DFT results

TiSc$_3$N$_4$ [Pm$\bar{3}$m], +3% [111] uniaxial strain, lateral dimensions fixed
functional: r²SCAN
D(E) averaged from about 0.2 eV below to about 0.2 eV above E$_F$: 0.170 states/eV per atom
E$_{strain}$: 14.18 meV/atom
applied uniaxial stress (σ > 0 for tension): 13.81 GPa

ordered W$_{0.75}$Mo$_{0.25}$S$_2$, 2D sheet
functional: PW91
conduction band minimum below the vacuum level: 4.12 eV

AlW$_2$ [P4$_2$/mnm]
functional: GGA-PBE
elastic tensor component C$_{33}$: 483.9 GPa
elastic tensor component C$_{44}$: 99.12 GPa

elpasolite CLLC, [001], [110] shear strain component = +2.25%
functional: vdW-DF-cx
calculated electronic band gap: 4.69 eV

perovskite gadolinium manganite
functional: PBE+U
lattice constant a: 5.931 angstrom
b lattice parameter: 7.541 angstrom
cell length c: 5.392 angstrom
experiment: a = 5.318, b = 5.866, c = 7.431 Å (orthorhombic distorted perovskite (Pbnm), single crystal, Pbnm setting, on the paper's own axes)

VTi$_2$WSi$_4$ [Pmm2]
functional: GGA-PBEsol
remark: doubtful: it includes the strain energy of another functional's geometry
formation energy: -0.43 eV/atom

ordered Ge$_{0.1875}$Si$_{0.8125}$ [Cm], +0.8% equibiaxial strain in (001)
functional: GFN1-xTB (tight binding)
calculated electronic band gap: 0.37 eV

Sr2LaFeO6 [R-3]
functional: MS2
magnetization M: 0.30 μB/atom

MgKSb [P4/nmm], -1% equibiaxial strain in (001)
functional: HSE06@PBE
calculated electronic band gap: 1.86 eV

InLu3O6 [Pm]
functional: r²SCAN
formation energy: -3.28 eV/atom

ZnNb2Se6 [P42/mnm], at 4 GPa
functional: GGA-PBEsol
D(E) averaged from about 0.4 eV below to about 0.4 eV above E$_F$: 0.489 states/eV per atom

ordered Hf$_{0.5}$Zr$_{0.5}$O$_2$ [Pc], -0.8% axial strain in the [001] direction
functional: GGA-PBEsol
average volume per atom: 11.1 Å^3/atom

AlCuRu [F$\bar{4}$3m], same cell size and shape as CoCuAl
functional: GGA-PBEsol
mean nearest-neighbour distance: 2.363 angstrom
average of the 4 shortest interatomic distances from the Ru site: 2.363 angstrom

SbBa3 [Fm-3m]
functional: MACE-MPA-0 (machine-learned potential)
average volume per atom: 42.9 Å^3/atom

Ti$_2$LaKO$_6$ [P4/mmm]
functional: GW (G₀W₀@PBEsol)
calculated lowest direct band-gap energy E$_{dir}$: 3.651 eV

NbTa$_2$N$_3$ [P$\bar{6}$], -1% equibiaxial strain in (10$\bar{1}$0)
functional: GGA-PBEsol
cell length c: 2.867 angstrom
density: 12.38 g/cc
mean nearest-neighbour distance: 2.066 angstrom
minimum distance from N to its nearest neighbors: 2.024 angstrom
longest N–neighbour distance in the first coordination sphere: 2.158 angstrom
relative change in the (10$\bar{1}$0) interplanar spacing: 0.752 %

3R-molybdenum ditelluride
functional: optB88-vdW
remark: without LO-TO splitting
ω$_{max}$(Γ): 270 cm-1
experiment: MoTe2 (P63/mmc): highest zone-centre phonon = 290 cm⁻¹ (micro-Raman)

Pb$_3$Sr$_2$BaO$_9$ [P$\bar{3}$m1], same cell size and shape as BaSr$_2$Ti$_3$O$_9$
functional: GGA-PBE
mean nearest-neighbour distance: 2.133 angstrom
average of the 6 shortest interatomic distances from the Pb site: 1.983 angstrom

MoVSe$_2$Te$_2$ [P$\bar{6}$m2]
functional: rev-vdW-DF2
density: 6.838 g/cc
mean nearest-neighbour distance: 2.620 angstrom
lattice constant a: 3.414 angstrom
cell length c: 13.47 angstrom
average of the 6 shortest interatomic distances from the V site: 2.675 angstrom

Si$_2$GeO$_6$ [C2]
functional: GGA-PBEsol
average volume per atom: 13.1 Å^3/atom

Ni$_3$PtGe$_4$ [Pm]
functional: PET-OMat-S (machine-learned potential)
remark: without LO-TO splitting
ω$_{max}$(Γ): 267 cm-1

ordered Ge$_{0.25}$Si$_{0.75}$C [R3m]
functional: DFT-LDA
D(E) averaged from about 0.2 eV below to about 0.2 eV above E$_F$: 0.096 states/eV per atom

cubic BaF2 [Fm-3m], +0.8% uniaxial strain along [111]
functional: PBEsol0
calculated electronic band gap: 9.26 eV
experiment: unstrained BaF2 (Fm-3m): band gap = 10.6 eV

Fe3PdNi2 [C2/m], +2% biaxial strain in the (001) plane
functional: EAM (force field)
E$_{strain}$: 7.347 meV/atom
mean in-plane normal stress in the tension-positive convention: 4.736 GPa